First-principles data

compound; space group; method; volume per atom [Å^3/atom]; measured
La2LuScO6; R3; r2SCAN meta-GGA; 15; -
ZnS2; P-42_1m; r2SCAN meta-GGA; 21; -
Sr2CdAs2; Cmc2_1; r2SCAN meta-GGA; 29; volume 28.52 Å³/atom (150 K, diffraction)
Ba4Al2Hf2O11; Cm; r2SCAN meta-GGA; 15; -
LaIrGaSn2; P4/nmm; r2SCAN meta-GGA; 23; -
Zr2InCBi; R3m; r2SCAN meta-GGA; 21; -
TlGaCl4; I-42m; r2SCAN+rVV10; 31; -
Mo3GaB3; Cmcm; r2SCAN+rVV10; 11; -